tetragonal Al16C8S7Te (space group I-4, no. 82) by r2SCANh → V/N 15.6 A^3/atom
monoclinic CoFe4 (space group C2/m, no. 12) by r2SCAN meta-GGA → magnetization M 2.48 μ_B/atom
rhombohedral Ga2O7Sb2Sr (space group R32, no. 155) by r2SCAN+rVV10 → theoretical density 4.83 g/cm^3, decomposition energy ΔEd (compound minus competing phases) 53 meV atom⁻¹, cohesive energy per atom 4.80 eV per atom
GdY3Fe4O12 (space group Pm) by r2SCAN+U → V/N 11.4 A^3/atom
Sr4SnAs4 (space group P-43n) by r2SCAN+rVV10 → theoretical density 4.64 g/cm^3, decomposition energy ΔEd (compound minus competing phases) 13 meV atom⁻¹, cohesive energy per atom 3.79 eV per atom
cubic Bi2MgS4 (space group Fd-3m, no. 227) by r2SCAN+rVV10 → compression modulus 63 GPa
monoclinic Ca3Ga2P4 (space group C2/c, no. 15) by r2SCAN meta-GGA → r2SCAN electronic dielectric constant 8.67
CrB-type GeY by r2SCAN, harmonic → r2SCAN frequency of the lowest optical mode at Γ (negative values denote imaginary frequencies) 111 cm^-1, r2SCAN maximum zone-center phonon frequency without the nonanalytic correction 208 cm^-1, lowest r2SCAN phonon frequency at zone-boundary points q = G/2 (negative if imaginary) 63 cm^-1, max. imag. phonon freq. (r2SCAN, listed as negative, 0 if none) 0 cm^-1, maximum phonon frequency (r2SCAN) 215 cm^-1, average phonon frequency (r2SCAN) 148 cm^-1
rutile SnO2 (space group P42/mnm) by r2SCAN+U → rigidity modulus 99 GPa, Young's modulus (Y) 255 GPa [experiment: shear modulus 98 GPa (polycrystal, ultrasonic), Young's modulus 263 GPa (298 K)]
tetragonal B2CoRu2 (space group P4/mbm, no. 127), (201) face, slab: large by r2SCAN meta-GGA → H adsorption energy (r2SCAN) -0.57 eV, S adsorption energy (r2SCAN) -1.93 eV, E_ads(H) − E_ads(S) (r2SCAN) 1.36 eV
chalcopyrite BCuSe2, (211) face by GGA-PBEsol → E_surf 0.51 J m-2
orthorhombic Cs3O4 (space group Fdd2, no. 43) by r2SCAN meta-GGA → theoretical density 4.36 g/cm^3, decomposition energy ΔEd (compound minus competing phases) -4 meV atom⁻¹, cohesive energy per atom 2.98 eV per atom, total density of states (TDOS) at EF 0.48 per eV per atom
orthorhombic GaO4Sb (space group Cmmm, no. 65), (010) face by HSE06, as a correction to r2SCAN+rVV10 → HSE06 ionisation potential (IP) 9.06 eV, EA (HSE06, most stable surface) 6.01 eV
HfMoN2 (space group P63/mmc) by r2SCAN meta-GGA → formation energy from the elements -0.87 eV per atom
MoZn5 (space group Cmmm) by r2SCAN meta-GGA → magnetization M 0.00 μ_B/atom
tetragonal RuTi2V2 (space group I4/mmm, no. 139) by r2SCAN meta-GGA → rigidity modulus 81 GPa, Young's modulus (Y) 205 GPa
tetragonal CGe2Mo2Th (space group P4/mmm, no. 123) by r2SCAN meta-GGA → theoretical density 9.69 g/cm^3, decomposition energy ΔEd (compound minus competing phases) -35 meV atom⁻¹, cohesive energy per atom 5.88 eV per atom, total density of states (TDOS) at EF 0.44 per eV per atom
AgTaN2 (space group I-42d) by HSE06 hybrid DFT → computed band gap Eg 2.22 eV
Ag7PbCr8Hf8S32 (space group Fmm2) by r2SCAN meta-GGA (remark: the magnetic order is undecided) → magnetization M 0.44 μ_B/atom
monoclinic Al24BiGa7N32 (space group Cm, no. 8), wavelength: 405, thickness: 1000, diameter: 30, bias: 2, gap: HSE06, bands: semilocal by HSE06, with r2SCAN's spin-orbit correction → computed photodiode band gap 2.68 eV
hexagonal Fe3Zr (space group P63/mmc, no. 194) by r2SCAN meta-GGA → maximum on-site magnetic moment 2.68 μB, volume magnetization μ0M 1.23 T, absolute spin polarisation at the Fermi level 3 %, magnetic energy difference ΔE = E_other − EFM (lowest-energy other order) 195 meV per magnetic atom
trigonal In2O6Te (space group P321, no. 150) by r2SCAN+rVV10 → rigidity modulus 68 GPa, Young's modulus (Y) 181 GPa
tetragonal Ba2HfS4 (space group I4/mmm, no. 139) by r2SCAN+rVV10 → compression modulus 64 GPa
tetragonal Fe15GaGe4 (space group P4/mmm, no. 123), (111) face by r2SCAN meta-GGA → vacuum work function 4.20 eV